DFT results

Task: estimate the r2SCAN result for neodymium stannate [Fd-3m] (remark: 4f levels left out).
Answer: band-gap shift per unit pressure 45.9 meV/GPa, theoretical band gap volume deformation potential -8.31 eV, theoretical V(∂Eg^dir/∂V) -8.31 eV and bulk modulus of elasticity 181 GPa
Experimentally, it has a bulk modulus of 199 GPa (polycrystal, ultrasonic resonance).

Q: What does r2SCAN give for GeO5Sr3 [P-43m]?
A: The band-gap shift per unit pressure is 24.7 meV/GPa, the theoretical band gap volume deformation potential is -2.23 eV, the theoretical V(∂Eg^dir/∂V) is -2.23 eV and the bulk modulus of elasticity is 90.4 GPa.